DFT results

With MACE-MPA-0 (machine-learned potential), we obtain for ZrTiSi2 [P21/m] a bulk modulus of 150 GPa. With rev-vdW-DF2, we obtain for monoclinic WSTe [Pm] a density of 8.680 g/cc, a mean distance to the closest neighbouring atom of 2.523 Å, a lattice parameter along the a axis of 5.766 Å, a length of lattice vector b of 3.347 Å, a length of lattice vector c of 13.62 Å and a β angle of the conventional unit cell of 90.09 deg. Calculations on monoclinic Sb4S3Se3 [P21/m] (+1% equibiaxial strain in (001)) with r²SCAN+D3(BJ) yield a hole effective mass mh* harmonically averaged over directions of 0.904 m_e, a strain energy of 1.139 meV atom⁻¹ and an avg. in-plane stress (+ = tension) of 0.734 GPa. With PBEsol, we obtain for monoclinic Sc7AlN8 [C2/m] (uniaxial strain ∥ [100]: -1.2%) a strain energy of 1.887 meV atom⁻¹ and a σ (uniaxial, tension positive) of -4.538 GPa. With PET-OMat-S (machine-learned potential), we obtain for hexagonal Mg2ReB6 [P6/mmm] a softest optical mode frequency at q = 0 (negative if unstable) of 97.79 cm^-1. Experiment gives K2TeCl6 (Fm-3m) a = 10.16 Å (K2PtCl6 type (J1_1)). Experiment gives K2TeCl6 (phase not stated) a density of 2.645 g/cm³. Calculations on cubic K2TeCl6 with PBEsol yield a density of 2.716 g/cc, a mean distance to the closest neighbouring atom of 2.769 Å, a lattice parameter along the a axis of 10.08 Å and an average K-site bond length (12 nearest neighbors) of 3.563 Å. With r2SCAN, we obtain for trigonal TiSiC2 [P3m1] a volume per atom of 11.7 Å3/atom. With LDA, we obtain for hexagonal NiCuAl6 [P-6m2] (P = 6 GPa) a volume per atom of 13.8 Å3/atom. In experiments on AuSn (B8_1, P63/mmc), the band gap is 0 eV (a metal, no gap). With PBEsol, we obtain for cubic AuSn [Pm-3m] a calculated VBM–CBM gap of 0.00 eV. With r2SCAN, we obtain for orthorhombic Sr4ZrTi3O12 [Pmmm] (+0.5% equibiaxial strain in (010)) a longest Zr bond length in the first coordination shell of 2.077 Å and an εzz (z normal to the (010) plane) of -0.319 %. With PBE, we obtain for tetragonal ZrTiN2 [P4/mmm] (uniaxial strain ∥ [001]: +1%) a lattice parameter along the a axis of 3.141 Å, a length of lattice vector c of 4.474 Å, a density of 6.288 g/cc, a mean distance to the closest neighbouring atom of 2.221 Å, a shortest Ti nearest-neighbour distance of 2.221 Å and a longest Ti bond length in the first coordination shell of 2.237 Å. With HSE06, we obtain for hexagonal ScMg2Se3F [P-6m2] ((0001) biaxial strain, ε∥ = +3%, ε⊥ = 0) a calculated direct band gap of 2.614 eV. With WC, we obtain for orthorhombic HfZr3O8 [Pmmm] a calculated VBM–CBM gap of 3.29 eV. Calculations on Fe2CoPdB2 [Cm] (on the lattice of Fe2CoNiB2) with WC yield an electronic density of states near the Fermi level (within about 0.2 eV) of 0.831 states/eV per atom, a spin polarization near the Fermi level of -41.70 % and a highest spin magnetic moment among all atomic sites of 1.994 μ_B. Calculations on TaO2F [P42/mmc] (at 3 GPa) with PBE yield a volume per atom of 15.1 Å3/atom. Calculations on Al7GaAs8 [Pm] with PET-MAD-S 1.6 (machine-learned potential) yield a volume per atom of 22.9 Å3/atom. Calculations on LiAg3I4 [C2/m] with GFN1-xTB (tight binding) (remark: without LO-TO splitting) yield an ω_max(Γ) of 248 cm^-1. In the lab, Be5Pt (F-43m) shows a = 5.971 Å (single crystal, single-crystal X-ray diffraction). Calculations on Be5Pt [F-43m] with PBE yield a density of 7.491 g/cc, a mean distance to the closest neighbouring atom of 2.227 Å, a lattice parameter along the a axis of 5.971 Å and an average Pt-site bond length (16 nearest neighbors) of 2.504 Å. Experimentally, In0.5Ga0.5N (alloy, wurtzite, P63mc) has a band gap of 1.75 eV (film, 295 K, optical absorption). With GW (G0W0@PBE), we obtain for InGaN2 [P3m1] (-1.5% uniaxial strain along [11-20]) a calculated direct band gap of 0.824 eV. As measured, unstrained Sb2S3 (Pnma) has a volume of 24.33 Å³/atom (225 K, diffraction). Calculations on rhombohedral Sb2S3 [R-3m] (-1.5% equibiaxial strain in (0001)) with PBE+D3(BJ) yield a volume per atom of 23.3 Å3/atom. Calculations on orthorhombic W2Ta3 [Fmmm] with r2SCAN yield a softest optical mode frequency at q = 0 (negative if unstable) of 67.98 cm^-1. Calculations on orthorhombic HfZrTi2Si4 [Pmmm] with r2SCAN yield a lattice parameter along the a axis of 3.757 Å, a length of lattice vector b of 4.543 Å, a length of lattice vector c of 7.573 Å, a density of 6.137 g/cc, a mean distance to the closest neighbouring atom of 2.632 Å and a shortest Ti nearest-neighbour distance of 2.595 Å. With PBEsol, we obtain for rhombohedral W2Rh2C [R-3m] (-0.75% equibiaxial strain in (0001)) a lattice parameter along the a axis of 2.821 Å, a length of lattice vector c of 27.69 Å, a density of 15.28 g/cc, a mean distance to the closest neighbouring atom of 2.340 Å, a shortest C nearest-neighbour distance of 2.124 Å and a longest C bond length in the first coordination shell of 2.124 Å. Experimentally, Ba2YTaO6 (Fm-3m) has a band gap of 4.6 eV (powder, diffuse reflectance). Calculations on tetragonal Ba2YTaO6 [P4/mmm] with HSE06@PBE yield a calculated direct band gap of 4.348 eV.